Calculated properties

bismuthinite (Bi2S3) (Pnma) / HSE06+D3(BJ) / calculated band gap: 2.04 eV; vs expt.: band gap 1.3 eV (298 K)
YAgSe2 (P2/m) / rev-vdW-DF2 / calculated band gap: 1.49 eV
InGa4N2As3 (R3m) / optB88-vdW / calculated band gap: 0.00 eV
RbLiCaTe2 (I-4m2) / revM11 / calculated band gap: 7.30 eV
AgNbO3 (P4mm) / WC / calculated band gap: 1.48 eV; vs expt.: AgNbO3 (perovskite): band gap 2.8 eV
MgAu3B (Amm2), on the lattice of MgRh3B / HSE / calculated band gap: 0.00 eV
Mg2ScSn (P4/mmm) / BEEF-vdW / calculated band gap: 0.00 eV
Sc2Al3N5 (Imm2) / HSE / calculated band gap: 3.89 eV
SrZn2Ge2 (C2/m) / HSE / calculated band gap: 0.00 eV; vs expt.: SrZn2Ge2 (I4/mmm): band gap 0 eV (metallic, no gap)
CaPt3P (I4mm) / HSE / calculated band gap: 0.00 eV; vs expt.: CaPt3P (antiperovskite-based tetragonal, P4/nmm): band gap 0 eV (a metal, no gap)
GaAl4P2As3 (I-4m2), -1.5% uniaxial deformation along [110] / HSE / calculated band gap: 2.00 eV
CsTl2NbTe4 (I-42m) / HSE / calculated band gap: 2.19 eV
PbO (Fm-3m) / HSE / calculated band gap: 0.17 eV; vs expt.: PbO (phase not stated): band gap 2.0 eV
Co2Al2Si (P-3m1), uniaxial strain ∥ [0001]: +2%, transverse dimensions constant / vdW-DF3-opt2 / calculated band gap: 0.00 eV
InAlP2 (P3m1), -2.25% uniaxial deformation along [0001] / HSE / calculated band gap: 2.28 eV; vs expt.: In0.5Al0.5P (zincblende random alloy, F-43m): smallest direct gap 2.6 eV (film, low-temperature optical absorption)
InAl3PAs3 (Pmm2), P = 4 GPa / GW (G₀W₀@PBEsol) / calculated band gap: 1.71 eV